Computed values

v2-sregTM run on La₂MgO₄ (space group #64), (110)-oriented surface, 12.5 Å thick layer finished: theoretical VBM–CBM gap = 3.3 eV
HSE06 run on HfCs₂Br₄ClI (space group #107) finished: theoretical VBM–CBM gap = 3.9 eV
HSE12s run on Ce₂N₂Se (space group #164), (101̄1)-oriented surface, 15.1 Å thick layer finished: theoretical VBM–CBM gap = 1.5 eV
r²SCAN run on Bi₄SeTe₅ (space group #12), (010)-oriented surface, 6.5 Å thick layer finished: theoretical VBM–CBM gap = 0.0 eV
HSE06 run on SnPbS₂ (space group #12), (010)-oriented surface, 8.2 Å thick layer finished: theoretical VBM–CBM gap = 1.9 eV [measured: bulk SnPbS2 (Pnma): optical gap 1.05 eV]
r2SCAN+D3(BJ) run on BiSbSe₂Te (space group #160) finished: theoretical VBM–CBM gap = 0.8 eV [measured: BiSbSe2Te (alloy, R-3m): band gap 0.16 eV (300 K, onset of infrared transmittance)]
LAK run on W2CoPt5 (space group Amm2) finished: theoretical VBM–CBM gap = 0.0 eV
r²SCAN run on WN (space group #63) finished: theoretical VBM–CBM gap = 0.0 eV
HSE06 run on V2CS (space group R-3m), (11-20) surface, 7.6 Å film finished: theoretical VBM–CBM gap = 0.0 eV
HSEsol+SOC run on LaIrSbO (space group P4/nmm), (100) surface, 12.6 Å film finished: theoretical VBM–CBM gap = 0.0 eV
HSE06 run on Zn₃Cd₂MgS₆ (space group #157), (101̄0)-oriented surface, 11.7 Å thick layer finished: theoretical VBM–CBM gap = 3.4 eV
HSE06 run on SnZn₃Ca₄ (space group #166) finished: theoretical VBM–CBM gap = 0.0 eV